Calculated properties

orthorhombic InGaAlSb3 (100) in Imm2, film 8.9 angstroms in thickness by PBEsol+D3 => electron affinity χ 3.84 eV
monoclinic Hf4AgIn in C2/m by PET-OMAD-S (machine-learned potential) (remark: without LO-TO splitting) => maximum zone-center phonon frequency (no LO-TO splitting) 167 1/cm
rhombohedral RbSbF6 (11-20) in R-3, film 11.6 angstroms in thickness by r2SCAN => VBM depth below vacuum 10.16 eV
4H-SnS2 in P63mc by r²SCAN+rVV10 => calculated bandgap 1.35 eV [measured: band gap = 2.22 eV (4-layer polytype, optical absorption)]
trigonal PbSn2Se3 in P-3m1 by PBEsol => volume 26.8 Å³ per atom
orthorhombic ordered CsPbCl1.5IBr0.5 in Pmmm by PBEsol (remark: doubtful: the cell and its end members may not have kept one structure) => Cs2Pb2Cl3Br3–Cs2Pb2Cl3I3 mixing energy (Pmmm endmembers as reference) 4.773 meV per atom
rhombohedral NaLiGeTeO6 in R3 by PBEsol => formation energy from the elements -1.67 eV atom⁻¹
MnPtSe2S2, 2D sheet by PBE+U => calculated bandgap 0.17 eV
Ga2AlAs3 in Imm2, neutral Ga vacancy, 30-atom cell, from the pure elements by BLYP (remark: doubtful: it includes the strain energy of another functional's geometry) => formation enthalpy 3.12 eV
tetragonal SnF4 in I4/mmm, 2D sheet, 2-layer slab by PET-MAD-S 1.6+D3(BJ) (machine-learned potential) => energy of cleavage 0.51 J m-2
tetragonal MnCo2Pd (110) in P4mm, film 7.8 angstroms in thickness by PBE => surface energy per unit area 1.82 J m-2
D023 ZrAl3 (100), film 4.0 angstroms in thickness by PBEsol => workfunction 4.03 eV [measured: ZrAl3 (phase not stated): work function = 3.31 eV (1400 K, approximate)]
Ta2Mo8Ge3Si3 in C2 by r²SCAN+rVV10 => DOS within ~0.4 eV of E_F 0.614 states/eV per atom
Al2NP in R3m, (11-20) surface, 3.5 Å film by PBEsol (remark: doubtful: it includes the strain energy of another functional's geometry) => surface energy per unit area 0.52 J m-2
monoclinic WMoN in P2/m by PBE => a-axis length 5.025 Å, length of lattice vector b 2.893 Å, c-axis lattice parameter 5.291 Å, ρ 13.38 g/cm3, average nearest-neighbor distance ⟨d_NN⟩ 2.154 Å, lattice angle β of the conventional cell 108.5 degrees
GeBi2S2Te2 in R3m, sheet, 1 layer by HSEsol (remark: doubtful) => electron affinity χ 4.88 eV
orthorhombic Na2SeO4 in Fddd, neutral vacant Na site, 28-atom cell, chemical potentials of the pure elements by PET-OMat-S+D3(BJ) (machine-learned potential) => formation enthalpy 5.22 eV
D03 Fe3Ga in Fm-3m, (110) surface, 8.0 Å film by PBEsol => workfunction 4.81 eV
Sc3InAlGaN6 in Cm by PBEsol (remark: doubtful) => average ε_∞ 9.123, long-wavelength refractive index n_∞ averaged over polarisation directions 3.021
orthorhombic NbPt2 (001) in Immm, film 8.5 angstroms in thickness by MACE-MPA-0 (machine-learned potential) => surface energy per unit area 2.00 J m-2
hexagonal ordered Sn0.5Ge0.5 (10-10) in P6_3mc, slab thickness 7.5 Å, H-passivated by PBE+D3 => calculated direct gap E_g,dir 0.660 eV
Pd5GaAs in P4/mmm, Cd substituting for Ga, 1 in 4 by PBEsol => a-axis length 3.947 Å, c-axis lattice parameter 6.867 Å, avg. dopant–NN distance (12 neighbors) 2.813 Å, volumetric strain based on volume per atom 1.147 %
monoclinic Au3CuSn4 (100) in C2/m, film 5.4 angstroms in thickness by PW91 => calculated bandgap 0.00 eV
tetragonal ZrSiTe (100) in P4/nmm, film 7.4 angstroms in thickness by rSCAN (remark: doubtful: it includes the strain energy of another functional's geometry) => surface energy per unit area 1.45 J m-2
ordered Hf0.5Zr0.5Se0.75S1.25, 2D sheet by HSE06 => electron affinity χ 5.01 eV
ZnCd3S4 in P-43m by r2SCAN => a-axis length 5.757 Å
monoclinic ordered Sc0.6In0.4N in C2/m by PBEsol => lowest zone-center optical phonon frequency (negative if imaginary) 113.3 1/cm
Cs2PdHgCl6 in I4/mmm by SevenNet-0 (machine-learned potential) => formation energy from the elements -1.25 eV atom⁻¹
monoclinic ordered AlP0.4As0.6 in Cm, neutral vacant As site (site 1 of 3), 30-atom cell, chemical potentials of the pure elements by PBE+D3 (remark: doubtful: it includes the strain energy of another functional's geometry) => formation enthalpy 3.93 eV
rhombohedral ordered NiGe0.25Si0.75 in R3, Fe-on-Ni substitution (next to 1 Ge, 6 Ni and 6 Si), x_Fe = 25% by r2SCAN => DOS within ~0.4 eV of E_F 0.354 states/eV per atom
tetragonal LiBO2 (110), film 7.4 angstroms in thickness by rSCAN => electron affinity χ 0.69 eV
L10 NiFe (110) in P4/mmm, film 7.0 angstroms in thickness by WC => DOS within ~0.2 eV of E_F 1.070 states/eV per atom, largest local spin magnetic moment μ_spin 2.885 μ_B